crystal  space group  system  functional  remark  result  experiment
monoclinic AsAuKRb  P21/m  -  HSE06 hybrid DFT  -  formation energy -0.54 eV/atom  -
monoclinic LuO8Ta2Y  C2  -  MACE-MPA-0 (machine-learned potential)  -  bulk modulus 158 GPa  -
orthorhombic BeHg2Te4Zn  Pmm2  -  DFT (PBEsol)  -  formation energy -0.23 eV/atom  -
rhombohedral AlMgPSe  R3m  -  DFT (PBEsol)  -  electron effective mass 0.38 m_e  -
tetragonal AsNi5Si  P4/mmm  -1% uniaxial strain along [001]  HSE06 hybrid DFT  -  density of states within about 0.2 eV of the Fermi level 0.403 states/eV per atom; energy relative to the unstrained cell 0.372 meV/atom; uniaxial stress, positive in tension -1.077 GPa  -
rhombohedral F2HfTe  R3m  -  PBEsol+D3(BJ)+SOC  -  volume 15.6 Å³/atom  -
orthorhombic Ir3MoRu3W  Amm2  -  DFT (PBEsol)  -  elastic Debye temperature 492.9 K  -
rhombohedral CaLaS2  R-3m  -  DFT (PBEsol)  -  formation energy -2.19 eV/atom  -
rhombohedral Al4AsInP4  R3m  +1% uniaxial strain along [1-100]  r2SCAN meta-GGA  -  energy relative to the unstrained cell 0.831 meV/atom; uniaxial stress, positive in tension 1.216 GPa  -
rhombohedral Al3CuTi2  R-3m  -  HSE06 hybrid DFT  -  density of states within about 0.4 eV of the Fermi level 0.339 states/eV per atom; spin polarisation near the Fermi level -39.14 %; largest spin moment on one atom 0.873 μB  -
monoclinic Co3Pt2Rh  P2/m  -  BLYP+SOC  -  density of states within about 0.2 eV of the Fermi level 1.341 states/eV per atom; largest spin moment on one atom 1.715 μB; largest orbital moment on one atom, in size 0.076 μB  -
MgPt2Zn  P4/mmm  -  r2SCAN meta-GGA  -  density 13.56 g/cm³; mean distance to the nearest neighbour 2.697 Å; lattice constant a 4.082 Å; lattice constant c 3.528 Å; mean distance from the Zn site to its 12 nearest neighbours 2.760 Å  -
stannite-type Cu2GeS4Zn  -  -  r2SCAN meta-GGA  without LO-TO splitting  highest zone-center phonon 373 cm-1  -
cubic CaInZn2  Fm-3m  -  WC  without LO-TO splitting  highest zone-center phonon 207 cm-1  -
rhombohedral Al2HfO6Sr  R3  -  HISS  -  lowest optical phonon at the zone centre (negative if imaginary) 156.8 cm⁻¹  -
chalcopyrite-type GeP2Zn  -  -  PBE0  -  calculated band gap 2.58 eV  band gap = 2.0 eV (single crystal, absorption edge and electroreflectance)